* ordered Sn0.8Ge0.2SSe (P3m1): PBE+D3(BJ) a-axis lattice constant 3.705 angstrom, lattice parameter c 29.35 angstrom
* ordered Cd0.5Zn0.5Se (Cm), (010) surface plane, film thickness 8.3 Å: GGA-PBE (remark: doubtful: it includes the strain energy of another functional's geometry) surface energy per unit area 0.2 J m-2
* ordered Sc0.5Al0.5N (Pmmn), (010) surface plane, film thickness 4.4 Å: HSE E_vac − E_CBM 1.7 eV
* ClRb (R-3m), Se-for-Cl substitution (SeCl), doped at 1 in 16, biaxially strained by +1% in the (111) plane: PBE+D3(BJ) (remark: doubtful: it includes the strain energy of another functional's geometry) ΔE_sub 3.6 eV
* Y-123 (Ba2Cu3O7Y), Cl-for-O substitution (ClO) (site 2 of 4), x_Cl = 14.3%: GGA-PBE average bond length at the dopant site (2 nearest neighbors) 2.467 angstrom, volume change per atom 12.54 %
* Ge6PbSi5 (Cm): r²SCAN mean Ge–neighbor distance (4 nearest neighbors) 2.456 angstrom
* AuCl4K (I4/mcm): LDA (remark: doubtful) hole effective mass (harmonic mean over directions) 2.573 mₑ
* wurtzite InN (P63mc), (11-20) surface plane, film thickness 10.6 Å: GGA-PBE (remark: doubtful: it includes the strain energy of another functional's geometry) surface energy per unit area 1.3 J m-2
* NiAl2 (C2/m): GGA-PBEsol E_form -0.4 eV per atom
* trigonal Te, neutral F in an interstitial position (F(i)), 27-atom simulation cell, with respect to the elemental phases: LDA (remark: doubtful: it includes the strain energy of another functional's geometry) formation energy -1.9 eV
* ordered Mg0.75Cd0.25S (Pm-3m), neutral Li in an interstitial position (Li(i)), calculated in a cell of 32 atoms: r²SCAN calculated largest energy gap near the Fermi level 1.046 eV, calculated HOMO-LUMO gap 0.000 eV
* TiTaGe2Si2 (F222): WC density of states N(E) averaged over approximately EF ± 0.4 eV 0.297 states/eV per atom
* α-MnS (Fm-3m): GGA-PBE (remark: not the ground state) average volume per atom 17 Å³ per atom; vs measured: volume = 17.82 Å³/atom (diffraction)
* Cd2AsBr (P3m1), (11-20) surface, 6.7 Å film: PBEsol+D3(BJ) (remark: doubtful: it includes the strain energy of another functional's geometry) surface energy per unit area 0.4 J m-2
* La2CoNi (R3m): GGA-PBE density of states N(E) averaged over approximately EF ± 0.2 eV 1.242 states/eV per atom, average vF 2.045 10⁵ m/s
* Al2O7Si2, (001)-oriented slab, ≈9-Å-thick layer with the outermost Al substituted by Sc, indices in the ordered crystal's lattice basis: PW91 calculated band gap Eg 2.7 eV